When SnSr (Cmcm) is measured, a = 5.033, b = 12, c = 4.493 Å (diffraction, on the paper's own axes). We ran DFT-PBEsol on SnSr [Cmcm] (axes c < a < b) and found that its lattice constant a is 5.004 Å, its lattice constant b is 12.004 Å and its lattice constant c is 4.477 Å.

When wurtzite GaN with Be on 8.33% of the cation sites and Zr on 8.33% of the cation sites (stress-free, one quasi-random Ga40Be4Zr4N48 cell) is calculated with r2SCAN+rVV10 (remark: not checked against measurements), the lattice constant a is 3.189 Å and the lattice constant c is 5.149 Å.

We ran DFT (LDA) on BaZrO3 in its perovskite form (stress-free, space group I4/mcm, pseudocubic axes a ≤ b ≤ c) (remark: this method missed its lab check) and found that its lattice constant a is 4.137 Å, its lattice constant b is 4.137 Å, its lattice constant c is 4.164 Å and its volume per formula unit is 71.26 Å³.

We ran r2SCAN+rVV10 on wurtzite-type AlN with zinc substituted on 4.17% and germanium on 4.17% of the cation sites (stress-free, one quasi-random Al44Zn2Ge2N48 cell) (remark: not checked against measurements) and found that its lattice constant a is 3.109 Å and its lattice constant c is 4.994 Å.

When Sc-substituted wurtzite AlN (8.33% cation-site substitution) ((0001) film at +3% biaxial strain, one quasi-random Al44Sc4N48 cell) is calculated with r2SCAN+rVV10 (remark: not checked against measurements), the lattice constant a is 3.236 Å and the lattice constant c is 4.870 Å.

When the 16-formula-unit anatase TiO2 cell containing 2 Lu_Ti and 1 oxygen vacancy (V_O) (lowest arrangement found, stress-free, space group Pm, the ideal anatase cell's axes a ≤ b) is calculated with DFT (LDA) (remark: not checked against measurements), the lattice constant a is 3.763 Å, the lattice constant b is 3.765 Å, the lattice constant c is 9.758 Å, the volume per formula unit is 34.56 Å³ and the largest deviation of a cell angle from 90° is 0.1 degrees.

We ran DFT (LDA) on wurtzite-type GaN with magnesium substituted on 6.25% and tungsten on 2.08% of the cation sites (stress-free, one quasi-random Ga44Mg3WN48 cell) (remark: not checked against measurements) and found that its lattice constant a is 3.171 Å and its lattice constant c is 5.150 Å.

We ran DFT (LDA) on cubic (B1) Al0.75Sc0.25N with 18.8% Ca on the cation sublattice and 6.25% compensating vacancies on the N sublattice (stress-free, one quasi-random Al27Sc12Ca9N45 cell) (remark: not checked against measurements) and found that its lattice constant a is 4.357 Å.

When wurtzite Al0.67Sc0.33N with Ga on 8.33% of the cation sites ((0001) film at +1% biaxial strain, one quasi-random Al28Sc16Ga4N48 cell) is calculated with r2SCAN+rVV10 (remark: not checked against measurements), the lattice constant a is 3.299 Å and the lattice constant c is 4.955 Å.

In experiments on RhB (P63/mmc), a = 3.309, c = 4.224 Å (hexagonal). When RhB [P63/mmc] is calculated with DFT-PBEsol, the lattice constant a is 3.356 Å and the lattice constant c is 4.085 Å.

We ran r2SCAN+rVV10 on the (11-20)-plane 180° domain wall of wz-Al0.500Sc0.250Ga0.250N (the armchair inversion boundary, one random arrangement of 240 sites) and found that its lattice constant a (of a single domain) is 3.230 Å and its lattice constant c (of a single domain) is 5.094 Å.

When polar orthorhombic (Pca21) Hf0.5Zr0.5O2 with Ca on 3.12% of the cation sites and compensating vacancies on 1.56% of the O sites ((111) film at -1% biaxial strain, one quasi-random Zr16Hf15CaO63 cell) is calculated with DFT-PBEsol (remark: not checked against measurements), the lattice constant a is 5.221 Å, the lattice constant b is 5.026 Å and the lattice constant c is 5.061 Å.

We ran DFT-HSE06 on polar orthorhombic (Pca21) Hf0.5Zr0.5O2 with La on 3.12% of the cation sites, Sc on 3.12% of the cation sites and compensating vacancies on 1.56% of the O sites (stress-free, one quasi-random Hf15Zr15LaScO63 cell) (remark: not checked against measurements) and found that its lattice constant a is 5.264 Å, its lattice constant b is 5.054 Å and its lattice constant c is 5.095 Å.

We ran DFT-PBEsol on polar orthorhombic (Pca21) ZrO2 with N on 3.12% of the anion sites and compensating vacancies on 1.56% of the O sites ((111) film at +2% biaxial strain, Zr32O61N2 cell) (remark: not checked against measurements) and found that its lattice constant a is 5.295 Å, its lattice constant b is 5.100 Å and its lattice constant c is 5.112 Å.

We ran DFT-r2SCAN on rs-Al0.75Sc0.25N with 12.5 cation% Y (stress-free, one quasi-random Al30Sc12Y6N48 cell) (remark: not checked against measurements) and found that its lattice constant a is 4.318 Å.

When polar orthorhombic (Pca21) HfO2 with La on 12.5% of the cation sites and compensating vacancies on 3.12% of the O sites (stress-free, one quasi-random Hf28La4O62 cell) is calculated with DFT (LDA) (remark: not checked against measurements), the lattice constant a is 5.211 Å, the lattice constant b is 5.049 Å and the lattice constant c is 5.099 Å.